Simulation summary

| crystal | symmetry | system | method | remark | result | lab value |
|---|---|---|---|---|---|---|
| Ba₃AlAs₃ | Cmce | - | HSE06@PBE | - | calculated largest energy gap near the Fermi level 1.196 eV; calculated E_gap (HOMO-LUMO) 1.196 eV | - |
| Sc2AlN3 | I4/mmm | (001) surface, 6.5 Å film | GGA-PBE | - | E_vac − E_VBM 3.03 eV | - |
| HfTiN | Cmmm | (100) face, 3.5-Å-thick slab | PET-MAD-S 1.6 (machine-learned potential) | - | γ_surf 2.26 J m⁻² | - |
| SnSe₂ | I4̄2d | (110) face, 8.2-Å-thick slab | HSE06@PBE | - | electron affinity 4.53 eV | SnSe2 (P-3m1): electron affinity = 5.18 eV (n-type) |
| β-Si₃N₄ | P6₃/m | point defect Ga_Si, 1/12 substitution | LDA | - | a 7.643 angstrom; lattice parameter c 2.915 angstrom; mean distance between the dopant and its 4 nearest neighbours 1.859 angstrom; per-atom volume change ΔV/V_0 2.122 % | - |
| HfSSe | P2/m | isolated sheet, 2L | GGA-PBEsol | - | E_vac − E_VBM 5.72 eV | - |
| Al2AsSb | R3m | (11-20) surface, 8.4 Å film | optB88-vdW | doubtful: it includes the strain energy of another functional's geometry | γ_surf 0.70 J m⁻² | - |
| MoRu₂Al | Fm3̄m | (110) face, 4.3-Å-thick slab | PET-OMat-S (machine-learned potential) | - | γ_surf 2.16 J m⁻² | - |
| ScNbN₂Br₂ | - | point defect C_N (site 2 of 2) in a sheet, doped with 12.5% carbon | GGA-PBEsol | doubtful: the moment doesn't fit the electron count, so bands are partly filled on this k-mesh | calculated largest energy gap near the Fermi level 0.550 eV; calculated E_gap (HOMO-LUMO) 0.000 eV | - |
| MgCd₂Zn₃O₆ | - | (101̄0)-oriented film, film thickness ca. 10 Å, Miller–Bravais indices {11-20} in the hexagonal parent, Cu substitution at the outermost Cd positions | GGA-PBE | - | magnetic moment per atom 0.08 μB/atom | - |
| Ga₃Al₂P₄As | R3m | (112̄0) face, 7.9-Å-thick slab | HSE | - | E_vac − E_VBM 5.91 eV | - |
| ZrTaSe₄ | - | isolated sheet | GGA-PBE | - | workfunction 4.88 eV | - |
| WMo3SeTe7 | P3m1 | P substituting for Te (site 5 of 7), 1 in 28 | r2SCAN+rVV10 | - | substitutional energy 0.34 eV | - |
| Cu₂NI | C2 | - | GGA-PBEsol | - | formation energy 0.28 eV atom⁻¹ | - |
| Cd4Te3S | P-43m | - | SevenNet-l3i5 (machine-learned potential) | - | highest Γ-point phonon frequency of the simulation cell 220.3 cm⁻¹ | - |
| hexagonal close-packed Al | - | (101̄0) face, 7.4-Å-thick slab | PW91 | - | electronic density of states near the Fermi level (within about 0.2 eV) 0.422 states/eV per atom | - |
| Si2GeSn | R3m | (11-20) surface, 8.1 Å film, hydrogen-capped | LDA | doubtful: it includes the strain energy of another functional's geometry | excess energy per unit surface area vs. the bulk and free H₂ molecules 0.019 J m⁻² | - |
| HfZrTi₄N₆ | C2/m | - | GGA-PBEsol | - | electronic density of states near the Fermi level (within about 0.4 eV) 0.372 states/eV per atom | - |
| TiSnS₄ | P2/m | isolated sheet, number of layers: 1 | rev-vdW-DF2 | - | electronic density of states near the Fermi level (within about 0.2 eV) 0.168 states/eV per atom | - |
| Sb | - | (0001)-oriented film, thickness ~7 Å, Sn replacing the outermost Sb atoms | LDA+SOC | - | calculated band-gap energy 0.00 eV | - |
| Zn₃CdO₄ | P4̄3m | - | WC | - | average volume per atom 12.8 Å³/atom | - |
| Bi₂SO₅ | Aem2 | point defect Sn_Bi (8-fold site), 1/8 substitution | PBE+D3(BJ) | - | net spin magnetisation per cell 1 Bohr magnetons | - |
| BaSn₂ | P3̄m1 | - | GGA-PBEsol | - | a 4.681 angstrom; lattice parameter c 5.420 angstrom | a = 4.655 Å (EuGe2-type hexagonal (hP3), powder X-ray diffraction) |
| SnSiO₄ | C222₁ | - | HSE06@PBE | - | calculated band-gap energy 4.74 eV | - |
| TaSn₂S₆ | P3̄m1 | neutral point defect Sn_S (site 1 of 3), 36-site supercell | PBE+D3(BJ) | - | electronic density of states near the Fermi level (within about 0.4 eV) 0.284 states/eV per atom | - |
| SiC | R3̄m | (112̄0) face, 4.6-Å-thick slab | GGA-PBE | - | average nearest-neighbor distance ⟨d_NN⟩ 1.649 angstrom; height difference between the highest and lowest nuclei in the film 2.861 angstrom; minimum nearest-neighbour distance 1.397 angstrom | - |
| WPt | P4/mmm | - | GGA-PBE | - | electronic density of states near the Fermi level (within about 0.2 eV) 0.735 states/eV per atom; avg. Fermi velocity v_F 4.559 10⁵ m/s | - |
| MgZnO₂ | Cm | (010) face, 6.5-Å-thick slab | r²SCAN | - | E_vac − E_VBM 5.83 eV | - |
| C49-TiSi₂ | - | - | LDA | - | a 3.493 angstrom; b 13.28 angstrom; lattice parameter c 3.534 angstrom; volumetric mass density 4.215 g/cm³; average nearest-neighbor distance ⟨d_NN⟩ 2.470 angstrom; minimum nearest-neighbour distance 2.376 angstrom | density = 3.85 g/cm³ (C49, X-ray); TiSi2 (Cmcm): a = 3.55, b = 13.49, c = 3.55 Å (film, X-ray diffraction, on the paper's own axes) |
| CoIr2 | C2/c | (001) surface, 6.5 Å film | r²SCAN | - | electronic density of states near the Fermi level (within about 0.2 eV) 1.025 states/eV per atom; spin polarisation in the vicinity of the Fermi level -14.81 % | - |
| rutile SnO₂ | P4₂/mnm | (001) face, 9.7-Å-thick slab | GGA-PBE | - | E_vac − E_VBM 6.54 eV | SnO2 (P42/mnm): ionisation energy = 8.6 eV |
| WMoSi₄ | - | (100)-oriented film, ~8 Å thick ({001} of the parent tetragonal lattice), outermost Si replaced by Ge | GGA-PBE | - | workfunction 4.42 eV | - |